At the PBE+D3 level, In3AsSb2(0 1 0) in Imm2, #44 (6.9 Å thick film) shows a CBM depth below vacuum of 4.3 eV.

According to DFT (PBE), a (110)-cut slab of LiAg2Cd (ca. 9 Å thick) has a calculated Eg of 0.0 eV.

At the DFT-LDA level, the (11-20) surface of PtAg3Cu4 in R3m (6.8 Å film) shows an average DOS within approximately ±0.2 eV of the Fermi level of 0.316 states/eV per atom.

At the DFT (PBEsol) level, Sr2CuO3(0 1 0) in Immm, #71 (5.9 Å thick film) shows an avg. NN distance rNN of 2.098 Å, a film thickness (nucleus to nucleus) of 3.948 Å and a minimum nearest-neighbour distance of 1.886 Å.

According to DFT (PBEsol), the (001) surface of W2MoSi6 in C222 (19.8 Å film) has a work function φ of 4.3 eV.

At the DFT-LDA level, C54 TiSi2(1 0 0) (5.9 Å thick film) shows a work function φ of 4.0 eV. As measured, TiSi2 (Fddd) has a work function of 4 eV.

According to revPBE, Al2NP in R-3m, #166 has an average DOS within approximately ±0.4 eV of the Fermi level of 0.195 states/eV per atom.

At the r2SCAN+rVV10 level, Mn3O4 in I41/amd (remark: not the ground state) shows a maximum local spin moment of 3.972 μ_B. As measured, it has an ordered moment of 3.64 μB (hausmannite, for Mn, 4.7 K, octahedral B site).

At the PBEsol+D3 level, SrB6(1 1 0) in Pm-3m, #221 (8.9 Å thick film) (remark: doubtful: it includes the strain energy of another functional's geometry) shows a surface energy of 3.2 J m-2.

At the WC level, zincblende BeS(1 1 0) (5.2 Å thick film) (remark: doubtful: it includes the strain energy of another functional's geometry) shows a surface energy of 1.0 J m-2.

At the DFT-LDA level, a neutral Se antisite on the Sb site (Se_Sb) in a sheet of InSbSe3 (20-atom supercell) shows a work function φ of 5.0 eV.

At the DFT-LDA level, a 2D sheet of TiMoSe4 shows an average DOS within approximately ±0.4 eV of the Fermi level of 0.618 states/eV per atom.

At the PET-OMat-S (machine-learned potential) level, CaGa2C2 in P2/m, #10 shows a frequency of the lowest Γ-point optical mode (negative values denote imaginary frequencies) of 103.2 1/cm.

At the DFT (PBE) level, Al2SbAs in P-4m2 shows a K0 of 57 GPa.

At the DFT (PBE) level, the (010) surface of PdNiGeSi in Pmc21 (6.1 Å film) shows an average DOS within approximately ±0.2 eV of the Fermi level of 0.537 states/eV per atom.

At the DFT (PBE) level, Ba2NiWO6 in Fm-3m, #225 shows a magnetic moment of 0.2 Bohr magnetons per atom.

At the r2SCAN+D4 level, ordered In0.5Ga0.5Sb(1 0 0) in Pmn2_1, #31 (8.9 Å thick film) shows a calculated Eg (direct) of 1.487 eV. In experiments on bulk In0.5Ga0.5Sb (alloy, F-43m), the band gap is 0.43 eV.

According to DFT (PBE), the (11-20) surface of CuPt-ordered Ga2PAs in R3m (11.8 Å film) has a surface energy of 0.6 J m-2.

At the PW91 level, β-MnO2 (remark: not the ground state; doubtful) shows an average DOS within approximately ±0.2 eV of the Fermi level of 0.141 states/eV per atom and an electron spin polarization in an energy window around EF of 23.21 %.

According to DFT (PBEsol), the (010) surface of Au2O3 in Fdd2 (6.4 Å film) has an ionisation energy of 6.6 eV.

At the PW91 level, cubic YSn3(1 1 1) (13.4 Å thick film) (remark: doubtful: it includes the strain energy of another functional's geometry) shows a surface energy of 0.4 J m-2.

According to r2SCAN meta-GGA, the (100) surface of TiFeB2 in Pmn21 (4.5 Å film) (remark: not the ground state; doubtful) has a work function φ of 4.2 eV.

At the DFT (PBEsol) level, Pb on the Li site (Pb_Li) in LiMnF3 in R-3, #148 (substituted fraction x = 1/8) (remark: doubtful: the cell isn't fully relaxed) shows a calculated largest spacing between adjacent energy levels near the Fermi level of 1.296 eV and a calculated energy gap between occupied and unoccupied states of 0.747 eV.

At the HSE06@PBE level, a neutral vacancy on the Ga sublattice (V_Ga) in Ga2AlN3 in Imm2, #44 (30-atom supercell) shows a calculated largest spacing between adjacent energy levels near the Fermi level of 1.840 eV, a calculated energy gap between occupied and unoccupied states of 0.887 eV, a total spin moment per cell of 3 μ_B and a maximum local spin moment of 0.228 μ_B. As measured, Ga2AlN3 (alloy, P63mc) has a band gap of 4.09 eV (film, photoluminescence peak).

At the DFT (PBEsol) level, MnZnSe2(11-20) in P3m1, #156 (8.1 Å thick film) shows a maximum local spin moment of 4.200 μ_B.

According to DFT (PBE), a neutral vacancy on the Y sublattice (V_Y) in YSc2N3 in C2/m, #12 (24-atom supercell) (remark: doubtful: the moment doesn't fit the electron count, so bands are partly filled on this k-mesh) has a total spin moment per cell of 1.54 μ_B and a maximum local spin moment of 0.315 μ_B.

According to PBE+D3(BJ), a 2D sheet of Sc2Te3 in R-3m, #166 (layer count 3) has an avg. NN distance rNN of 2.861 Å, a z_max − z_min of the atomic positions of 26.82 Å and an avg. interlayer spacing of 9.953 Å.

According to DFT (PBEsol), Cu4SnP10 in R3m, #160 has a calculated energy gap between occupied and unoccupied states of 0.118 eV.

At the PBEsol+D3(BJ) level, In3GaAs2Sb2 in Pm shows an average DOS within approximately ±0.4 eV of the Fermi level of 0.393 states/eV per atom.

According to HSEsol, Ti2Cl3I3 in Pm has a magnetic moment of 0.0 Bohr magnetons per atom.

At the r2SCAN meta-GGA level, a neutral vacancy on the Si sublattice (V_Si) (site 1 of 5) in SnSi13 in R3, #146 (42-atom supercell) shows an average outward displacement of the defect's nearest neighbors of -0.313 Å and a maximum host-atom displacement of 0.921 Å.

At the DFT-LDA level, a neutral vacancy on the Cu sublattice (V_Cu) in L11 NiCu (32-site supercell, μ_Cu at the Cu-rich limit) (remark: doubtful: it includes the strain energy of another functional's geometry) shows a formation energy E_f of 2.0 eV.